First-principles data

Al₂W₃TiC₂ (P3̄m1, #164)
functional: PBEsol
a: 2.990 Å
c-axis length: 27.05 Å

Te₂Se₇ (P1, #1)
functional: PBEsol
a: 6.668 Å
unit-cell parameter b: 6.701 Å
c-axis length: 6.749 Å

ScBSe₃ (I4̄m2, #119), -1.5% biaxial strain in the (001) plane, indexed on the ordered cell
functional: PBE
a: 3.570 Å
c-axis length: 15.88 Å

ordered W₀.₁₂₅Mo₀.₈₇₅N (Pmm2, #25)
functional: r2SCAN
a: 2.846 Å
unit-cell parameter b: 11.42 Å
c-axis length: 4.929 Å

CdZnO2 (Pmn21), In substituting for Cd, 12.5% In
functional: PBEsol
a: 3.395 Å
unit-cell parameter b: 6.066 Å
c-axis length: 5.311 Å
mean dopant–neighbour distance over the 4 closest atoms: 2.095 Å
volume change per atom: 0.070 %

gallium trifluoride (R3̄c, #167)
functional: r2SCAN
a: 4.936 Å
c-axis length: 13.10 Å
experimental value: a = 5.012, c = 12.99 Å (293 K, diffraction)

Mo₃Mg₂O₈ (P6₃mc, #186), phosphorus atom occupying an oxygen lattice site (PO) (next to 1 Mg and 3 Mo), 1-in-16 replacement
functional: PBEsol
remark: doubtful: the cell's symmetry or starting geometry may have kept it from a lower structure
a: 5.884 Å
c-axis length: 10.16 Å
mean dopant–neighbour distance over the 4 closest atoms: 2.417 Å
volume change per atom: 3.141 %

NiPtGe₂ (Pmn2₁, #31)
functional: PBEsol
a: 3.598 Å
unit-cell parameter b: 5.510 Å
c-axis length: 5.960 Å
density ρ: 11.22 g/cm³
nearest-neighbor distance averaged over all atoms: 2.418 Å
minimum nearest-neighbour distance: 2.409 Å

In2PSb (R3m), Sn substituting for In (next to 1 P and 3 Sb), 25% Sn
functional: PBEsol
a: 4.437 Å
c-axis length: 21.70 Å
mean dopant–neighbour distance over the 4 closest atoms: 2.777 Å
volume change per atom: 3.209 %

Ga₃P₂Sb (P3m1, #156)
functional: PBE
a: 4.049 Å
c-axis length: 20.09 Å

ordered Sn₀.₅Ge₀.₂₅Si₀.₂₅ (Pmm2, #25), arsenic atom occupying a tin lattice site (AsSn) (next to 2 Ge and 2 Sn), biaxial ε∥ = +0.5% on (001) ≡ {001}_tet, 25% As
functional: LDA
a: 4.213 Å
unit-cell parameter b: 4.266 Å
c-axis length: 5.815 Å
mean dopant–neighbour distance over the 4 closest atoms: 2.584 Å
volume change per atom: -3.091 %

Ru₃TiO₈ (R3̄, #148)
functional: PBEsol
a: 6.864 Å
c-axis length: 8.309 Å

demicheleite-(Cl) (BiSCl) (Pnma), As substituting for S, 1 in 8
functional: PBE+D3(BJ)
a: 7.864 Å
unit-cell parameter b: 4.013 Å
c-axis length: 9.669 Å
mean dopant–neighbour distance over the 3 closest atoms: 2.813 Å
volume change per atom: 0.596 %

Al₅Ni₂Co₂Ir (R3m, #160), tin atom occupying an aluminum lattice site (SnAl) (next to 4 Co and 4 Ni), 20% Sn doping
functional: PBEsol
a: 4.134 Å
c-axis length: 25.62 Å
mean dopant–neighbour distance over the 8 closest atoms: 2.590 Å
volume change per atom: 5.431 %

NiPS3 (C2/m)
functional: r2SCAN+rVV10
a: 5.799 Å
unit-cell parameter b: 10.04 Å
c-axis length: 6.622 Å
experimental value: a = 5.816, b = 10.074, c = 6.621 Å (monoclinic layered, single crystal, 293 K, single-crystal XRD, on the paper's own axes)

PtSnSSe₃ (P3m1, #156), nitrogen atom occupying a sulfur lattice site (NS), 1-in-4 replacement
functional: PBE+D3(BJ)
a: 3.747 Å
c-axis length: 10.38 Å
mean dopant–neighbour distance over the 3 closest atoms: 2.201 Å
volume change per atom: -3.909 %